crystal & symmetry & case & functional & result & experiment \\
\hline
Sr4BiTeSBr & I-4m2 & - & r2SCAN+SOC & atomic volume 35 Å3/atom & - \\
Sc2WC2 & C2/c & - & PBEsol & atomic volume 14 Å3/atom & - \\
ScAu4 & I4/m & +2.4% [110] uniaxial strain, lateral dimensions fixed & LAK & N(E) within ~0.2 eV of E_F 0.287 states/eV per atom & - \\
K3ScV2O8 & P-3m1 & - & HSE06 & a 5.765 Å; c 7.493 Å; ρ_calc 3.019 g cm⁻³; average distance from each atom to its closest neighbor 1.943 Å & a = 5.764, c = 7.475 Å (single crystal, 293 K, single-crystal X-ray diffraction) \\
BaNiO3 & P63mc & -3% uniaxial strain along [11-20] & PBEsol & E_strain 5.598 meV/atom; uniaxial tensile stress (negative in compression) -4.683 GPa & - \\
Ga3NSbAs & Cc & - & AM05 & N(E) within ~0.4 eV of E_F 0.094 states/eV per atom & - \\
NaKInGaF6 & F-43m & - & HSE06+BSE & binding energy E_b of the lowest-energy direct exciton 0.944 eV; E_opt (first bright exciton) 4.242 eV; n_BSE(589 nm) 1.862 & - \\
manganese telluride & Cmc21 & (100) in-plane biaxial strain of +2.4% & PBEsol & net magnetic moment μ 0.0 μB per atom & - \\